Simulation summary

At the HSE12s level, CoAl$_{3}$ in P6$_{3}$/mmc shows a theoretical bandgap energy of 0.00 eV.

According to HSE, LaAlO in P4/nmm has a theoretical bandgap energy of 0.00 eV.

At the optB88-vdW level, IrMg₂O₆Zn in R3 shows a theoretical bandgap energy of 0.00 eV.

According to GAM, Hf$_{4}$Co$_{2}$NiPt in Pmm2 has a theoretical bandgap energy of 0.00 eV.

According to B3LYP, ordered Cd$_{0.4}$Hg$_{0.6}$Te in I-4m2 has a theoretical bandgap energy of 0.55 eV.

At the PBEsol+DMFT level, TaRu$_{4}$Au in F-43m shows a theoretical bandgap energy of 0.00 eV.

At the LDA level, NaAg2GaCl6 in R3 (on the lattice of NaAg2InCl6) shows a theoretical bandgap energy of 1.65 eV.

Measurements on unstrained AgGaP2Se6 (α, orthorhombic, Pbca) find a band gap of 2.6 eV. According to r2SCANh, AgGaP$_{2}$Se$_{6}$ in P-31c (-1% biaxial strain parallel to (0001)) has a theoretical bandgap energy of 1.53 eV.

According to HSE, ordered Sn$_{1.5}$SiGe$_{0.5}$N$_{4}$ in Cm (pressure: 10 GPa) has a theoretical bandgap energy of 2.70 eV.

According to r²SCAN, ordered TaPtGe$_{0.5}$Si$_{0.5}$ in Pmc2$_{1}$ has a theoretical bandgap energy of 0.00 eV.

According to HSE, YZnAl in P6$_{3}$/mmc has a theoretical bandgap energy of 0.00 eV.

At the GGA-PBEsol level, PtCu in Pmmn shows a theoretical bandgap energy of 0.00 eV.

At the GW (G0W0 from HSE06) level, NaHg$_{2}$GaSe$_{3}$S in Cm (lattice parameters set to AgHg$_{2}$GaSe$_{3}$S values) shows a theoretical bandgap energy of 1.62 eV.

At the PBEsol+DMFT level, Fe₆NiPtN₂ in P4/mmm (P4/mmm ordering, 67% unlike pairs) shows a theoretical bandgap energy of 0.00 eV.

According to HSE, MoCr7 in I4/mmm (at 6 GPa) has a theoretical bandgap energy of 0.00 eV.

According to HSE, HfPd7 in Fm-3m (at 3 GPa) has a theoretical bandgap energy of 0.00 eV.

At the r2SCAN0 level, Zr3TiS8 in R-3m (at 2 GPa) shows a theoretical bandgap energy of 1.95 eV.

At the LC-ωPBE level, K2NiF4-type dicalcium germanate (+1.5% uniaxial deformation along [110], cell otherwise fixed) shows a theoretical bandgap energy of 10.49 eV.

According to HSE, In$_{2}$AsB$_{2}$P$_{5}$ in I-4m2 has a theoretical bandgap energy of 0.00 eV.

According to r2SCAN-L, ordered TaW$_{0.5}$Mo$_{0.5}$N$_{2}$ in P3m1 (pressure: 4 GPa) has a theoretical bandgap energy of 0.00 eV.

According to optB88-vdW, In$_{3}$Se$_{2}$S in Immm (lattice parameters set to Sc$_{3}$Se$_{2}$S values) has a theoretical bandgap energy of 0.00 eV.

At the r²SCAN level, Nb$_{4}$Mn$_{4}$Ni$_{4}$GaSi$_{3}$ in P-43m shows a theoretical bandgap energy of 0.00 eV.

As measured, CaIr2 (Fd-3m) has a band gap of 0 eV (a metal, no gap). According to LDA, C15 CaIr2 in Fd-3m has a theoretical bandgap energy of 0.00 eV.

According to HSEsol, In$_{2}$CuMnS$_{4}$ in Amm2 has a theoretical bandgap energy of 0.00 eV.

According to optB88-vdW, Ti$_{12}$Cu$_{3}$Ni in I4/mmm (+2% uniaxial deformation along [110], cell otherwise fixed) has a theoretical bandgap energy of 0.00 eV.

When SnS2 (P-3m1) is measured, the band gap is 2.1 eV (n-type). At the vdW-DF3-opt1 level, SnS2 in R-3m shows a theoretical bandgap energy of 1.16 eV.

Measurements on TeO2 (α, P41212) find an optical gap of 3.75 eV. At the rev-vdW-DF2 level, tellurium(IV) oxide in P-42$_{1}$m shows a theoretical bandgap energy of 2.37 eV.

In experiments on In0.5Al0.5N (alloy, wurtzite, P63mc), the optical gap is 2.56 eV (film, sputtered on sapphire, degenerate n-type 10^20-10^21 cm-3, Burstein-Moss shifted). At the GLLB-SC level, ordered In$_{0.5}$Al$_{0.5}$N in P-4m2 (pressure: 2 GPa) shows a theoretical bandgap energy of 2.30 eV.

At the GGA-PBEsol level, ReNiSn in P-43m (pressure: 5 GPa) shows a theoretical bandgap energy of 0.00 eV.

At the r²SCAN level, CuAgHgSnTe$_{4}$ in I-4 (+0.75% biaxial strain parallel to (001)) shows a theoretical bandgap energy of 0.00 eV.

According to TASK, MgZn3STe3 in Amm2 (+1% uniaxial strain along [100]) has a theoretical bandgap energy of 1.81 eV.

According to PBE0, Nb$_{2}$Sn$_{3}$S$_{10}$ in C2/m (+1.5% shear deformation between [010] and [100]) (remark: doubtful: the cells may differ in a second way, such as a distortion that only some of them made, so their differences needn't come from the stated change) has a theoretical bandgap energy of 1.35 eV.